Computed values

ScNi4Cu (space group F-43m, No. 216), at 4 GPa by r²SCAN+rVV10 => volume 11.8 Å³ per atom
In3AlP2As2 (space group Amm2, No. 38), +0.5% uniaxial strain along [001] by r²SCAN => volume 25.7 Å³ per atom
B2 CoAl, +1% biaxial strain in the (111) plane by r²SCAN => volume 11.4 Å³ per atom
Sn2Pb2SSe2Te (space group Pmm2, No. 25) by r²SCAN => volume 30.0 Å³ per atom
Mg2Zn3HgO6 (space group C2, No. 5) by LDA => volume 10.2 Å³ per atom
In (space group R-3m, No. 166) by BEEF-vdW => volume 36.6 Å³ per atom [lab value: In (I4/mmm): volume 26.02 Å³/atom (diffraction)]
ordered Mg3Al0.5Ga0.5 (space group P4/mmm, No. 123) by GGA-PBEsol => volume 20.4 Å³ per atom
YBiO2I2 (space group P4mm, No. 99), +3% biaxial strain in the (001) plane by rVV10 => volume 25.5 Å³ per atom
Cs2NaZnF6 (space group Fm-3m, No. 225) by OFR2 => volume 16.1 Å³ per atom
Ga2Al3P2Sb3 (space group R3m, No. 160), at 3 GPa by HSE => volume 24.4 Å³ per atom
SbGa3P4 (space group P3m1, No. 156) by HSE => volume 22.8 Å³ per atom
MgSc2Cd (space group Fm-3m) by TPSS => volume 22.1 Å³ per atom